{"compound": "S", "space_group": "C2/c, no. 15", "system": "at 3 gigapascals", "method": "LDA", "calculated band gap [eV]": 1.15, "experiment": "S (Fddd) at ambient pressure: band gap = 2.65 eV (298 K)"}
{"compound": "CoPtNi2Si4", "space_group": "I4mm, no. 107", "method": "PBEsol", "elastic constant C33 [GPa]": 235.2, "elastic constant C44 [GPa]": 50.48, "Poisson's ratio (Hill average)": 0.355, "longitudinal speed of sound in a polycrystal [km/s]": 5.513, "transverse speed of sound in a polycrystal [km/s]": 2.615, "elastic Debye temperature [K]": 383.5}
{"compound": "IrPt2Ge4", "space_group": "C2/m", "method": "PET-OMAD-S (machine-learned potential)", "formation energy [eV/atom]": -0.41}
{"compound": "Hf5Ge3", "space_group": "P63/mcm, no. 193", "method": "PET-OMat-S (machine-learned potential)", "volume [Å³/atom]": 19.2}
{"compound": "CIN", "space_group": "Pmmn", "system": "at 1.5 GPa", "method": "HSE06+D3", "remark": "without LO-TO splitting", "highest zone-center phonon frequency [cm-1]": 2311, "experiment": "CIN (R3m) at ambient pressure: highest zone-centre phonon = 2172 cm⁻¹ (78 K, Raman)"}
{"compound": "KAgO2", "space_group": "C2/m, no. 12", "method": "vdW-DF2", "shear modulus (Hill average) [GPa]": 18.02, "Young's modulus (Hill average) [GPa]": 47.27, "energy relative to the Pmmm structure [meV/atom]": -1.46, "Poisson's ratio (Hill average)": 0.311, "longitudinal speed of sound in a polycrystal [km/s]": 3.983}
{"compound": "C6Al2Cl10N2S4", "space_group": "P-1, no. 2", "system": "at 1 gigapascals", "method": "BEEF-vdW", "remark": "doubtful", "mean electron effective mass [m_e]": 1.96}
{"compound": "C8H18As2O4", "space_group": "C2/m", "method": "HSE06+D3", "volume [Å³/atom]": 10.7}
{"compound": "Mo4Ru5Al", "space_group": "P4/mmm, no. 123", "method": "PET-OMat-S (machine-learned potential)", "formation energy [eV/atom]": -0.08}
{"compound": "Sr3Mg2Ag2Bi4", "space_group": "P-3m1, no. 164", "system": "-1.2% biaxial strain parallel to (0001)", "method": "PBEsol", "energy relative to the unstrained cell [meV/atom]": 3.055, "mean in-plane stress, positive in tension [GPa]": -1.351}
{"compound": "Y2TaNbSn2", "space_group": "P-4m2, no. 115", "method": "r²SCAN", "remark": "doubtful: the cell is unstable against strain in DFT", "elastic constant C11 [GPa]": 114.5, "elastic constant C12 [GPa]": 117.2, "elastic constant C13 [GPa]": 60.56, "elastic constant C33 [GPa]": 179.5, "elastic constant C44 [GPa]": 51.12}
{"compound": "In4GaScAs6", "space_group": "Pmm2", "method": "v2-sregTM", "mean electron effective mass [m_e]": 0.08}
{"compound": "TaNbAu8", "space_group": "P4/m, no. 83", "method": "LDA", "calculated band gap [eV]": 0.00}
{"compound": "Fe2Pt3Pd7", "space_group": "C2/m, no. 12", "method": "r2SCAN+rVV10", "formation energy [eV/atom]": -0.16}
{"compound": "Co21Ga2B6", "space_group": "Fm-3m", "system": "at 8 GPa", "method": "BEEF-vdW", "net magnetic moment [μB/atom]": 0.72}
{"compound": "TiNb2AlC2", "space_group": "P63/mmc", "system": "+3.38% shear strain between [1-100] and [0001]", "method": "PET-OMAD-S (machine-learned potential)", "energy relative to the unstrained cell [meV/atom]": 6.268, "shear stress [GPa]": 4.564}
{"compound": "TaNbS4", "space_group": "P-3m1, no. 164", "system": "-2% biaxial strain parallel to (0001)", "method": "r2SCAN+D3(BJ)", "volume [Å³/atom]": 18.5}
{"compound": "YAlO2S", "space_group": "P4mm, no. 99", "system": "-2.4% biaxial strain parallel to (001)", "method": "LAK", "calculated band gap [eV]": 4.22}
{"compound": "Na2SrBe2F8", "space_group": "R-3m, no. 166", "method": "HSE06+BSE", "binding energy of the lowest direct exciton [eV]": 1.715, "energy of the lowest bright exciton [eV]": 7.649, "refractive index at 589 nm with excitons": 1.452}
{"compound": "C3H3N7O3", "space_group": "P-1, no. 2", "system": "+1.6% biaxial strain in (100), no Poisson relaxation", "method": "HSE06+D3", "mean distance to the nearest neighbour [Å]": 1.192, "shortest distance from H to its first shell of neighbours [Å]": 1.026, "longest distance from H to its first shell of neighbours [Å]": 1.090}
{"compound": "Ga2AlB2As5", "space_group": "Cm, no. 8", "system": "+1% biaxial strain parallel to (010)", "method": "HSE06", "calculated smallest direct gap [eV]": 1.125}
{"compound": "Ti3V2N4", "space_group": "C2/m, no. 12", "system": "at 8 gigapascals", "method": "PET-MAD-S 1.6 (machine-learned potential)", "volume [Å³/atom]": 9.6}
{"compound": "WTa3Te8", "space_group": "P-6m2, no. 187", "system": "at 8 gigapascals", "method": "HSEsol", "calculated band gap [eV]": 0.00}
{"compound": "Cd7Cu", "space_group": "Fmmm", "method": "HSE12s", "remark": "doubtful: it relaxed to a cell whose proportions differ from the given one's by over 8%", "density of states within about 0.2 eV of the Fermi level [states/eV per atom]": 0.305}
{"compound": "Rb2KCu3P2", "space_group": "R-3m, no. 166", "method": "PBEsol", "formation energy [eV/atom]": -0.27}
{"compound": "Ti2CoPd", "space_group": "P4/mmm", "method": "MACE-MPA-0 (machine-learned potential)", "remark": "without LO-TO splitting", "highest zone-center phonon frequency [cm-1]": 254}
{"compound": "hexagonal WO3", "space_group": "P6/mmm, no. 191", "system": "+2% biaxial strain parallel to (11-20)", "method": "r²SCAN", "volume [Å³/atom]": 15.6, "experiment": "unstrained WO3 (P6/mmm): volume = 14.99 Å³/atom (diffraction)"}
{"compound": "HfZrNb2Ga2", "space_group": "P4/nmm", "method": "PBEsol", "density of states within about 0.4 eV of the Fermi level [states/eV per atom]": 0.752, "energy relative to the P4/mmm order [meV/atom]": -0.357}
{"compound": "V5Pd", "space_group": "C2/m", "system": "-0.75% biaxial strain in the (001) plane", "method": "HSE06", "density of states within about 0.2 eV of the Fermi level [states/eV per atom]": 0.543, "energy relative to the unstrained cell [meV/atom]": 1.329, "mean in-plane stress, positive in tension [GPa]": -2.399}
{"compound": "MgHCl", "space_group": "P63/mmc, no. 194", "system": "+1.5% biaxial strain parallel to (11-20)", "method": "GLLB-SC", "hole mass (harmonic mean over directions) [m_e]": 1.039}
{"compound": "PuFe3B2", "space_group": "P6/mmm", "method": "PBEsol", "remark": "doubtful", "volume [Å³/atom]": 10.4}
{"compound": "Nb4W2CoCu", "space_group": "R-3m", "method": "r²SCAN", "lattice constant a [Å]": 4.490, "lattice constant c [Å]": 22.02, "density [g/cm³]": 11.17, "mean distance to the nearest neighbour [Å]": 2.731}